DFT results

GLLB-SC gives zirconium titanate (space group Cm, monoclinic) (remark: doubtful) a harmonic mean of the directional hole effective masses of 6.178 mₑ.
DFT-PBEsol gives CoFe$_2$Ni (space group P4/mmm, tetragonal) a mean density of states in a window of roughly ±0.2 eV centred on E$_F$ of 1.077 states/eV per atom, a mean carrier speed at the Fermi energy of 2.954 10⁵ m/s, a spin polarisation of the electronic states near the Fermi level of -27.69 % and a maximum spin magnetic moment on a single atom of 2.425 μB.
DFT-PBEsol predicts that Ca$_2$O$_6$SiTi (space group P4/mmm, tetragonal) (remark: doubtful: it includes the strain energy of another functional's geometry) has a formation enthalpy of -3.11 eV per atom.
DFT-PBE predicts that Ge$_2$PdPt$_3$Si$_2$ (space group Pm, monoclinic) has a theoretical band-gap energy of 0.00 eV.
DFT-PBEsol predicts that potassium bismuth disulfide (space group R$\bar{3}$m, rhombohedral) has a V/N of 26.6 Å3/atom. Measurements on it find a volume of 27.18 Å³/atom (293 K, diffraction).
DFT (r2SCAN) predicts that HfN$_3$RuTi (space group Imm2, orthorhombic) (same cell size and shape as HfZrTiN$_3$) has a mean density of states in a window of roughly ±0.2 eV centred on E$_F$ of 0.284 states/eV per atom.
LAK predicts that HfSi$_6$Ta$_2$ (space group C222, orthorhombic) (remark: doubtful: it includes the strain energy of another functional's geometry) has a formation enthalpy of -0.36 eV per atom.
MACE-MPA-0 (machine-learned potential) gives AlB2N3 (space group Cmc21) (+1.6% biaxial strain in the (010) plane) a V/N of 7.5 Å3/atom.
PET-OMat-S (machine-learned potential) gives NbW$_4$ (space group Fmmm, orthorhombic) (-1% [010] uniaxial strain) an E$_{strained}$ − E$_{unstrained}$ of 1.514 meV/atom and a uniaxial stress (tension positive) of -2.965 GPa.
LAK gives BGa$_2$InN$_4$ (space group Cm, monoclinic) a harmonic mean of the directional hole effective masses of 0.523 mₑ.
DFT (r2SCAN) predicts that a nanosheet of Mo$_2$SSe$_3$ (+1.5% in-plane biaxial strain) (remark: doubtful) has an electron affinity (EA) of 4.50 eV.
HSE06@PBE predicts that AlGaInN$_3$ (space group P3m1, trigonal) (under biaxial strain of +0.75% in the (11$\bar{2}$0) plane) has a theoretical band-gap energy of 2.25 eV.
DFT-PBE gives dipalladium silicide (space group Fm$\bar{3}$m, cubic) ((001) plane strained biaxially by +1.5%, remaining dimensions unchanged) a mean density of states in a window of roughly ±0.2 eV centred on E$_F$ of 0.586 states/eV per atom, a mean carrier speed at the Fermi energy of 5.655 10⁵ m/s, an E$_{strained}$ − E$_{unstrained}$ of 5.864 meV/atom and an average in-plane stress (σ$_{xx}$ + σ$_{yy}$)/2 (tensile > 0) of 4.078 GPa.
PBE+U gives Cu$_3$Mn$_4$O$_{12}$Y (space group Im$\bar{3}$, cubic) a lattice constant a of 7.417 Å. As measured, it has a = 7.254 Å (diffraction).
WC predicts that GeSi (space group Pm, monoclinic) (-3% strain along [001], no Poisson relaxation) (remark: doubtful: the gap is so narrow that the bands may be crossed or inverted) has a theoretical band-gap energy of 0.05 eV. In the lab, Si0.5Ge0.5 (alloy, amorphous) shows an optical gap of 1.43 eV (film, hydrogenated a-Si,Ge:H, about 50 at.% Ge, magnetron sputtered, Tauc plot).
WC predicts that Al$_4$CoRh$_2$Ru (space group P4mm, tetragonal) ((001) plane strained biaxially by -2.25%, remaining dimensions unchanged) has a mean density of states in a window of roughly ±0.2 eV centred on E$_F$ of 0.278 states/eV per atom.
PBEsol+D3(BJ) predicts that elemental selenium (space group Pbam, orthorhombic) (remark: doubtful: it relaxed to a cell whose proportions differ from the given one's by over 8%) has a V/N of 21.1 Å3/atom. Measurements on Se (P21/c) find a volume of 29.81 Å³/atom (299 K, diffraction).
DFT-PBEsol predicts that Bi$_4$CdGa$_4$Ni (space group C222, orthorhombic) has a lattice constant a of 6.512 Å, a unit cell dimension b of 11.65 Å, a c lattice constant of 6.312 Å, a volumetric mass density of 8.916 g/cm³, a mean distance to the closest neighbouring atom of 2.704 Å and a minimum first-shell coordination distance d$_{min}$ of Ni of 2.626 Å.
DFT-PBE predicts that rosiaite-type strontium metaantimonate (under biaxial strain of -1.5% in the (0001) plane) has an E$_{strained}$ − E$_{unstrained}$ of 6.035 meV/atom and an average in-plane stress (σ$_{xx}$ + σ$_{yy}$)/2 (tensile > 0) of -4.133 GPa.
TPSS gives nickel monoantimonide (space group Fm$\bar{3}$m, cubic) a mean density of states in a window of roughly ±0.2 eV centred on E$_F$ of 0.636 states/eV per atom, a mean carrier speed at the Fermi energy of 8.886 10⁵ m/s and an energy difference ΔE with respect to the P63/mmc phase of 289.8 meV/atom.
DFT-PBEsol gives In$_5$S$_2$Te$_3$ (space group I4/mmm, tetragonal) (-4.5% [100] uniaxial strain) a mean density of states in a window of roughly ±0.2 eV centred on E$_F$ of 0.397 states/eV per atom, an E$_{strained}$ − E$_{unstrained}$ of 7.197 meV/atom and a uniaxial stress (tension positive) of -2.069 GPa.
DFT-PBE gives Al$_2$GaN$_3$ (space group Immm, orthorhombic) (under biaxial strain of -2% in the (001) plane) an E$_{strained}$ − E$_{unstrained}$ of 13.98 meV/atom and an average in-plane stress (σ$_{xx}$ + σ$_{yy}$)/2 (tensile > 0) of -12.83 GPa.
DFT (LDA) gives C$_3$Ge$_2$Si$_4$Sn (space group R3m, rhombohedral) (under 8 GPa pressure) a mean density of states in a window of roughly ±0.2 eV centred on E$_F$ of 0.140 states/eV per atom.
DFT-PBEsol gives Co$_2$Sb$_2$TiZr (space group P$\bar{4}$m2, tetragonal) a theoretical band-gap energy of 0.99 eV.